Computed values

r2SCAN meta-GGA predicts that CeMgRu (C2/m) has a bulk modulus of 55 GPa.

r2SCAN meta-GGA predicts that ZnSe (Fm-3m) has a bulk modulus of 82 GPa. Experiment gives ZnSe (zincblende, F-43m) a bulk modulus of 62.4 GPa.

r2SCAN+rVV10 gives Sr3Ge2O7 (P21/m) a bulk modulus of 49 GPa.

r2SCAN meta-GGA gives Ta4NbGe3 (I4/mcm) a bulk modulus of 206 GPa.

r2SCAN meta-GGA gives KGdPdO3 (C2/m) a bulk modulus of 86 GPa.

r2SCAN meta-GGA predicts that Ta2NbC3 (Immm) has a bulk modulus of 331 GPa.

r2SCAN+rVV10 gives AcZnGa3 (I4mm) a bulk modulus of 75 GPa.

r2SCAN meta-GGA gives HgBeS2 (I-42d) a bulk modulus of 76 GPa.

DFT-LDA predicts that LaAg (Pm-3m) has a bulk modulus of 65 GPa. Experimentally, it has a bulk modulus of 48.9 GPa (270 K, from measured elastic constants).

r2SCAN+rVV10 predicts that HfTiSe4 (P2/m) has a bulk modulus of 36 GPa.

r2SCAN meta-GGA predicts that Ti8Si (I4/mmm) has a bulk modulus of 122 GPa.

r2SCAN+rVV10 predicts that HgZn3S4 (P-43m) has a bulk modulus of 76 GPa.

r2SCAN meta-GGA predicts that Rh6AgGa5 (Cmmm) has a bulk modulus of 205 GPa.

r2SCAN+rVV10 predicts that Sc4AlN3 (P63/mmc) has a bulk modulus of 149 GPa.

r2SCAN meta-GGA gives CeHf2N4 (Pnma) a bulk modulus of 201 GPa.

r2SCAN meta-GGA predicts that Ti4Al2CN (P-3m1) has a bulk modulus of 155 GPa. Experiment gives Ti2AlC0.5N0.5 (alloy, P63/mmc) a bulk modulus of 152 GPa (300 K, resonant ultrasound spectroscopy).

r2SCAN+rVV10 predicts that Li3Ba2TaN4 (C2/c) has a bulk modulus of 68 GPa.

r2SCAN meta-GGA predicts that Zr3Ta2Ga3 (P63/mcm) has a bulk modulus of 145 GPa.

r2SCAN+rVV10 gives CsPd2In9 (P6/mmm) a bulk modulus of 50 GPa.

r2SCAN+rVV10 gives orthorhombic calcium metaplumbate a bulk modulus of 134 GPa.

r2SCAN meta-GGA gives Sc5Ge4 (Cmce) a bulk modulus of 88 GPa.

r2SCAN+rVV10 gives PbGe2I6 (R-3m) a bulk modulus of 17 GPa.

DFT (PBEsol) gives WC-type zirconium monotelluride a bulk modulus of 106 GPa.

r2SCAN+rVV10 gives AlSiO3 (P-31m) a bulk modulus of 170 GPa.

r2SCAN meta-GGA predicts that Ag3P2O7 (Imma) has a bulk modulus of 69 GPa.

r2SCAN+rVV10 gives BaCa2Br6 (P-31m) a bulk modulus of 23 GPa.

r2SCAN meta-GGA gives Re2Co21B6 (Fm-3m) a bulk modulus of 265 GPa.

r2SCAN+rVV10 predicts that MgHgCd2Te4 (I-42m) has a bulk modulus of 42 GPa.

DFT (PBEsol) gives Mo3Cr3C (Fd-3m) a bulk modulus of 298 GPa.

r2SCAN+rVV10 gives Ga2BiAs (I-42d) a bulk modulus of 57 GPa.

r2SCAN+rVV10 predicts that Bi4GeTe7 (P-3m1) has a bulk modulus of 32 GPa.

r2SCAN meta-GGA gives Ti3N2 (R-3c) a bulk modulus of 241 GPa.